{"compound": "tetragonal LaOCl", "space_group": "P4/nmm", "system": "(100) surface, 10.2 Å film", "method": "PBE", "E_vac − E_CBM [eV]": 1.2}
{"compound": "GaAl2PAs2", "space_group": "Imm2", "system": "(010) surface, 18.0 Å film", "method": "PBE", "E_vac − E_CBM [eV]": 4.2}
{"compound": "rock-salt SrS", "space_group": "Fm-3m", "system": "(001) surface, 17.7 Å film", "method": "r2SCAN", "E_vac − E_CBM [eV]": 2.0}
{"compound": "rhombohedral BiSbSTe₂", "space_group": "R3m", "system": "2D slab, 2 layers", "method": "PBE+D3", "remark": "doubtful", "E_vac − E_CBM [eV]": 4.0}
{"compound": "orthorhombic SrCaSi(001) slab", "space_group": "Pnma", "system": "13.5 Å film", "method": "PBEsol", "E_vac − E_CBM [eV]": 2.2}
{"compound": "phenacite-type germanium nitride(0001) slab", "system": "6.2 Å film", "method": "HSE06@PBE", "E_vac − E_CBM [eV]": 4.8}
{"compound": "KBiS2", "space_group": "R-3m", "system": "(10-10) surface, 4.8 Å film", "method": "PBE+D3", "E_vac − E_CBM [eV]": 3.3}
{"compound": "hexagonal GeHfO₄(101̄0) slab", "space_group": "P6₃mc", "system": "5.2 Å film", "method": "PBE", "E_vac − E_CBM [eV]": 4.7}
{"compound": "triclinic arsenic(III) sulfide", "space_group": "P1̄", "system": "2D slab, 2 layers", "method": "r2SCAN", "E_vac − E_CBM [eV]": 3.5}
{"compound": "trigonal H₂FeO₂", "space_group": "P3̄m1", "system": "2D slab, 1 layer", "method": "vdW-DF", "remark": "doubtful", "E_vac − E_CBM [eV]": 1.5}
{"compound": "orthorhombic InGa₂N₃(100) slab", "space_group": "Cmc2₁", "system": "5.0 Å film", "method": "revPBE+D3(BJ)", "E_vac − E_CBM [eV]": 4.6}
{"compound": "monoclinic Sn₂GeS₂Se₄", "space_group": "Cm", "system": "2D slab, 1 layer", "method": "PBE+D3(BJ)", "remark": "doubtful", "E_vac − E_CBM [eV]": 5.3}
{"compound": "TiO2", "system": "(001) film, about 14 Å thick, with Se for the outermost O", "method": "LDA", "E_vac − E_CBM [eV]": 5.3}
{"compound": "GaP", "system": "(11-20) film, about 8 Å thick, with N for the outermost P", "method": "PBE+D3", "E_vac − E_CBM [eV]": 4.3}
{"compound": "monoclinic IrCoGeSi(100) slab", "space_group": "P2₁", "system": "4.6 Å film", "method": "PBE", "E_vac − E_CBM [eV]": 4.7}
{"compound": "w-BN", "space_group": "P63mc", "system": "(11-20) surface, 7.7 Å film", "method": "PBE", "E_vac − E_CBM [eV]": 2.7, "experimental value": "BN (cubic, F-43m): electron affinity = -0.3 eV"}
{"compound": "orthorhombic HfGeTe₄(110) slab", "space_group": "Cmc2₁", "system": "11.5 Å film", "method": "HSE06@PBE", "E_vac − E_CBM [eV]": 4.1}
{"compound": "disilicon dinitride oxide", "system": "slab model of the (110) surface, about 9 Å thick", "method": "PBEsol", "E_vac − E_CBM [eV]": 3.1}
{"compound": "orthorhombic AlGaPAs(010) slab", "space_group": "Pmc2₁", "system": "13.6 Å film", "method": "PBEsol", "E_vac − E_CBM [eV]": 4.2}
{"compound": "HfSiO4", "space_group": "I41/amd", "system": "(110) surface, 7.0 Å film", "method": "r2SCAN", "E_vac − E_CBM [eV]": 3.5}
{"compound": "orthorhombic lead(II) oxide", "space_group": "Pmn2₁", "system": "2D slab, 3 layers", "method": "rev-vdW-DF2", "E_vac − E_CBM [eV]": 2.9}
{"compound": "berndtite (tin disulfide)", "space_group": "P3̄m1", "system": "2D slab, 3 layers", "method": "PBEsol+D3(BJ)", "E_vac − E_CBM [eV]": 5.3, "experimental value": "SnS2 (P-3m1): electron affinity = 4.24 eV"}
{"compound": "wurtzite zinc telluride(112̄0) slab", "system": "6.4 Å film", "method": "LDA", "E_vac − E_CBM [eV]": 3.7, "experimental value": "ZnTe (F-43m): electron affinity = 3.5 eV (approximate value)"}
{"compound": "orthorhombic CsCNS(100) slab", "space_group": "Pnma", "system": "4.0 Å film", "method": "revTPSS", "E_vac − E_CBM [eV]": 1.3}
{"compound": "AuPS4", "space_group": "I-4", "system": "(100) surface, 6.6 Å film", "method": "vdW-DF-cx", "E_vac − E_CBM [eV]": 5.2}
{"compound": "tetragonal SnSi₂(100) slab", "space_group": "I4̄m2", "system": "6.2 Å film, hydrogen-capped", "method": "PBE", "E_vac − E_CBM [eV]": 3.7}
{"compound": "orthorhombic silica(010) slab", "space_group": "Pna2₁", "system": "10.7 Å film", "method": "PBE", "E_vac − E_CBM [eV]": 4.4, "experimental value": "SiO2 (amorphous): electron affinity = 0.9 eV (300 K, approximate)"}
{"compound": "zinc selenide(110) slab", "system": "8.0 Å film", "method": "PBE", "E_vac − E_CBM [eV]": 3.7, "experimental value": "electron affinity = 4.12 eV ((110) face, photoemission ionisation energy minus band gap)"}
{"compound": "rhombohedral Ag₃AuS₂(0001) slab", "space_group": "R32", "system": "8.2 Å film", "method": "LAK", "E_vac − E_CBM [eV]": 5.1}
{"compound": "2H-gallium(II) sulfide", "system": "2D slab, 2 layers", "method": "r2SCAN+D4", "E_vac − E_CBM [eV]": 3.8}
{"compound": "silicon(111) slab", "system": "9.4 Å film, hydrogen-capped", "method": "SCAN", "E_vac − E_CBM [eV]": 3.6}
{"compound": "scheelite zirconium germanate(001) slab", "system": "7.9 Å film", "method": "PBE", "E_vac − E_CBM [eV]": 3.9}